Simulation summary

InAl4GaN6 [Cm] was studied in MACE-MPA-0 (machine-learned potential), where its isotropic aggregate VP equals 8.257 km/s, its transverse acoustic velocity vT in polycrystalline form equals 4.694 km/s and its Debye temperature derived from elastic moduli equals 685.8 K.
Experimentally, Mg2Si (Fm-3m) has a Debye temperature of 578 K (from elastic constants, from measured elastic constants). Within DFT-LDA, the magnesium silicide Mg2Si [Fm-3m, #225] is found to have an isotropic aggregate VP of 7.749 km/s, a transverse acoustic velocity vT in polycrystalline form of 4.913 km/s and a Debye temperature derived from elastic moduli of 585.0 K.
As measured, Ge (Fd-3m) has a longitudinal speed of sound of 5400 m/s, a transverse speed of sound of 3.2 km/s (cubic) and a Debye temperature of 374 K (compiled low-temperature limit). diamond-cubic Ge [Fd-3m] was studied in SevenNet-l3i5 (machine-learned potential), where its isotropic aggregate VP equals 4.352 km/s, its transverse acoustic velocity vT in polycrystalline form equals 2.296 km/s and its Debye temperature derived from elastic moduli equals 265.9 K.
Ga6In2P6SbAs [P1, #1] was studied in MACE-MPA-0 (machine-learned potential), where its isotropic aggregate VP equals 5.078 km/s, its transverse acoustic velocity vT in polycrystalline form equals 2.789 km/s and its Debye temperature derived from elastic moduli equals 322.5 K.
GaAlIn4P3As3 [Cm, #8] was studied in PET-OMat-S (machine-learned potential), where its isotropic aggregate VP equals 4.602 km/s, its transverse acoustic velocity vT in polycrystalline form equals 2.579 km/s and its Debye temperature derived from elastic moduli equals 288.5 K.
Within GGA-PBEsol, the scandium gallium indium nitride ScGa2In3N6 [C2/m, #12] is found to have an isotropic aggregate VP of 6.685 km/s, a transverse acoustic velocity vT in polycrystalline form of 3.730 km/s and a Debye temperature derived from elastic moduli of 550.6 K.
Within MACE-MPA-0 (machine-learned potential), GaAl2In3P2As4 [C2, #5] is found to have an isotropic aggregate VP of 4.795 km/s, a transverse acoustic velocity vT in polycrystalline form of 2.505 km/s and a Debye temperature derived from elastic moduli of 283.7 K.
Within r²SCAN, the zinc cadmium oxide Zn3CdO4 [P-43m, #215] is found to have an isotropic aggregate VP of 5.454 km/s, a transverse acoustic velocity vT in polycrystalline form of 2.284 km/s and a Debye temperature derived from elastic moduli of 328.8 K.
In experiments on PbSe (Fm-3m), the longitudinal speed of sound is 3220 m/s, or 3.22 km/s (NaCl type), the transverse speed of sound is 1760 m/s, or 1.76 km/s (NaCl type) and the Debye temperature is 138 K (cubic, single crystal). Within DFT-LDA, B1 PbSe is found to have an isotropic aggregate VP of 3.450 km/s, a transverse acoustic velocity vT in polycrystalline form of 1.961 km/s and a Debye temperature derived from elastic moduli of 216.2 K.
As measured, CdTe (F-43m) has a longitudinal speed of sound of 3.4 km/s (zincblende, 300 K), a transverse speed of sound of 1.7 km/s (zincblende, 300 K) and a Debye temperature of 162 K. zinc-blende CdTe was studied in MACE-MPA-0 (machine-learned potential), where its isotropic aggregate VP equals 3.000 km/s, its transverse acoustic velocity vT in polycrystalline form equals 1.477 km/s and its Debye temperature derived from elastic moduli equals 148.4 K.
When AlN (P63mc) is measured, the longitudinal speed of sound is 10.4 km/s and the transverse speed of sound is 6360 m/s, or 6.36 km/s. When AlN (hexagonal, P63mc) is measured, the Debye temperature is 950 K (from elastic constants, from polycrystalline elastic constants). Within GGA-PBE, rock-salt AlN is found to have an isotropic aggregate VP of 11.54 km/s, a transverse acoustic velocity vT in polycrystalline form of 7.285 km/s and a Debye temperature derived from elastic moduli of 1171 K.
As measured, InSb (F-43m) has a longitudinal speed of sound of 3.59 km/s (293 K), a transverse speed of sound of 1.91 km/s (293 K) and a Debye temperature of 200 K (zincblende, from elastic constants). Within GGA-PBE, InSb-I (remark: doubtful) is found to have an isotropic aggregate VP of 3.213 km/s, a transverse acoustic velocity vT in polycrystalline form of 1.601 km/s and a Debye temperature derived from elastic moduli of 161.1 K.